Calculated properties

Q: What does PET-MAD-S 1.6 (machine-learned potential) give for CsZrBr3 (space group P63/mmc)?
A: The atomic volume is 33.1 Å³ per atom.

Task: estimate the GGA-PBE result for Ge3N4 (space group I-43d, No. 220).
Answer: atomic volume 11.6 Å³ per atom

Task: estimate the GGA-PBE result for Al4As2PSb (space group Cm, No. 8).
Answer: atomic volume 24.4 Å³ per atom

In the lab, Zr2Au (I4/mmm) shows a volume of 20.52 Å³/atom (diffraction).
Task: estimate the GGA-PBEsol result for Zr2Au (space group I4/mmm, No. 139).
Answer: atomic volume 20.5 Å³ per atom

Q: What does r²SCAN give for Mo4CoPtNi2 (space group P4/mmm) (remark: doubtful)?
A: The atomic volume is 13.5 Å³ per atom.

As measured, HgTe (F-43m) has a volume of 33.50 Å³/atom (diffraction).
Q: What does PBE+D3(BJ) give for zinc-blende HgTe?
A: The atomic volume is 34.0 Å³ per atom.

Task: estimate the PET-OMAD-S (machine-learned potential) result for SiC3 (space group P-4m2).
Answer: atomic volume 7.9 Å³ per atom

Q: What does PET-OMat-S (machine-learned potential) give for ScTaGe4 (space group F222, No. 22)?
A: The atomic volume is 17.3 Å³ per atom.

Task: estimate the PBE+D3(BJ) result for PtNiO4 (space group C2/m, No. 12).
Answer: atomic volume 11.2 Å³ per atom

Task: estimate the GGA-PBE result for half-Heusler LiZnAs (space group F-43m, No. 216).
Answer: atomic volume 17.7 Å³ per atom

Task: estimate the PBE+D3(BJ) result for Sr2Ag2AsPb (space group P-6m2, No. 187).
Answer: atomic volume 27.5 Å³ per atom

Q: What does PBE+D3(BJ) give for ordered W0.5Mo0.5O2 (space group Cm, No. 8)?
A: The atomic volume is 11.5 Å³ per atom.

Q: What does GGA-PBEsol give for B4P2AsSb (space group Pmm2)?
A: The atomic volume is 13.5 Å³ per atom.

Task: estimate the GGA-PBE result for MnFeSe2 (space group P-3m1, No. 164).
Answer: atomic volume 16.6 Å³ per atom

Task: estimate the GGA-PBE result for SnGeSi4O12 (space group C2, No. 5).
Answer: atomic volume 14.2 Å³ per atom

Q: What does PET-OMat-S+D3(BJ) (machine-learned potential) give for CdZnP2S6 (space group C2, No. 5)?
A: The atomic volume is 20.6 Å³ per atom.

Task: estimate the CHGNet 0.3.0+D3(BJ) (machine-learned potential) result for Al2Ga2P2AsSb (space group Cm, No. 8).
Answer: atomic volume 22.4 Å³ per atom

As measured, CsGaS2 (C2/c) has a volume of 30.83 Å³/atom (diffraction).
Task: estimate the PET-OMat-S (machine-learned potential) result for CsGaS2-mC16 (space group C2/c).
Answer: atomic volume 33.1 Å³ per atom

Task: estimate the GGA-PBEsol result for Ga4Al2AsP5 (space group P1, No. 1).
Answer: atomic volume 20.6 Å³ per atom

Q: What does PET-OMAD-S (machine-learned potential) give for SiGeC4N8 (space group P-43m)?
A: The atomic volume is 22.2 Å³ per atom.

In experiments on Sb (R-3m), the volume is 29.96 Å³/atom (4 K, diffraction).
Task: estimate the MACE-MPA-0 (machine-learned potential) result for gray antimony (Sb).
Answer: atomic volume 32.4 Å³ per atom

Task: estimate the r²SCAN result for SnPbSi3Ge5 (space group Cm, No. 8).
Answer: atomic volume 24.4 Å³ per atom

Q: What does GGA-PBEsol give for NaLiSi4N6 (space group Cm)?
A: The atomic volume is 10.2 Å³ per atom.

Task: estimate the r2SCAN+rVV10 result for SnGeBr2I2 (space group P2/m).
Answer: atomic volume 34.7 Å³ per atom